{"compound": "SnSi3", "space_group": "No. 156", "method": "PBE", "C44 [GPa]": 36.28}
{"compound": "In2B2N3P", "space_group": "No. 8", "method": "r²SCAN", "computed Eg (direct) [eV]": 0.221}
{"compound": "Zr2TiVSi4", "space_group": "Pmm2", "system": "at 9 GPa", "method": "LAK", "computed band-gap energy [eV]": 0.00}
{"compound": "InGaSe2", "space_group": "No. 23", "method": "PET-MAD-S 1.6 (machine-learned potential)", "mean atomic volume [Å3/atom]": 26.1}
{"compound": "NbZrTi2Si4", "space_group": "No. 6", "method": "PW91", "N(E) within ~0.2 eV of EF [states/eV per atom]": 0.454}
{"compound": "MnFePd3Ni3", "space_group": "No. 47", "system": "under 3 GPa pressure", "method": "BLYP", "N(E) within ~0.2 eV of EF [states/eV per atom]": 0.678, "spin polarization near the Fermi level [%]": -40.82, "largest local spin magnetic moment μ_spin [Bohr magnetons]": 3.615}
{"compound": "LiPdGa6", "space_group": "P4/mmm", "method": "MACE-MPA-0 (machine-learned potential)", "remark": "doubtful: it relaxed to a cell whose proportions differ from the given one's by over 8%", "C44 [GPa]": 16.10, "Poisson's ratio νH in the Hill approximation": 0.392, "longitudinal sound velocity vl (polycrystalline) [km/s]": 3.480, "polycrystalline transverse sound velocity [km/s]": 1.465, "Debye temperature derived from elastic moduli [K]": 184.5}
{"compound": "PbMgS2", "space_group": "No. 140", "method": "PET-OMat-S (machine-learned potential)", "E_form [eV per atom]": -0.83}
{"compound": "MnNiBi2", "space_group": "No. 164", "method": "PBE", "net magnetic moment μ [Bohr magnetons per atom]": 1.01}
{"compound": "strontium plumbate", "space_group": "No. 140", "system": "in the BaPbO3 lattice", "method": "HSE06@PBE", "computed band-gap energy [eV]": 0.38, "lab value": "unstrained SrPbO3 (Pnma): band gap = 1.76 eV (optical)"}
{"compound": "LiBaGaF6", "space_group": "No. 163", "method": "PET-MAD-S 1.6 (machine-learned potential)", "E_form [eV per atom]": -3.46}
{"compound": "AlP3N4", "space_group": "No. 25", "method": "LDA", "mean atomic volume [Å3/atom]": 11.1}
{"compound": "Ge2Sc2S5", "system": "sheet", "method": "HSE06", "electron affinity [eV]": 4.82}
{"compound": "HfVS4", "space_group": "No. 164", "system": "(0001)-plane biaxial strain: +1%", "method": "PBE+D3(BJ)", "N(E) within ~0.4 eV of EF [states/eV per atom]": 0.407, "spin polarization near the Fermi level [%]": 75.62, "largest local spin magnetic moment μ_spin [Bohr magnetons]": 1.129, "energy relative to the unstrained structure [meV/atom]": 1.920, "mean in-plane stress σ∥ (positive = tensile) [GPa]": 1.601}
{"compound": "WP", "space_group": "P63mc", "method": "PBEsol", "E_form [eV per atom]": 0.07}
{"compound": "tungstic oxide", "space_group": "No. 63", "system": "[001], [100] shear strain component = +3%", "method": "PBE", "lowest zone-center optical phonon frequency (negative if imaginary) [cm⁻¹]": 68.64}
{"compound": "SrCaF4", "space_group": "P4/mmm", "method": "PBEsol", "E_form [eV per atom]": -3.92}
{"compound": "BeGeAs2", "space_group": "R3m", "method": "PBE", "N(E) within ~0.2 eV of EF [states/eV per atom]": 0.058}
{"compound": "HfMoSe4", "space_group": "No. 164", "system": "(0001)-plane biaxial strain: +0.75%", "method": "rev-vdW-DF2", "N(E) within ~0.4 eV of EF [states/eV per atom]": 0.177}
{"compound": "Li2ZnO4", "space_group": "I41/amd", "method": "PBEsol", "N(E) within ~0.4 eV of EF [states/eV per atom]": 1.195}
{"compound": "BaSrTi2O6", "space_group": "P4/mmm", "system": "+1% uniaxial strain along [110]", "method": "PBE", "average lateral strain [%]": -0.259}
{"compound": "WMoSe2Te2", "space_group": "No. 156", "method": "PBEsol", "remark": "doubtful: it includes the strain energy of another functional's geometry", "E_form [eV per atom]": -0.32}
{"compound": "BiAlO3", "space_group": "No. 160", "system": "uniaxial [11-20] strain of +1.5%", "method": "PBE", "computed band-gap energy [eV]": 2.45}
{"compound": "NiAgCu2", "space_group": "R-3m", "method": "WC", "net magnetic moment μ [Bohr magnetons per atom]": 0.00}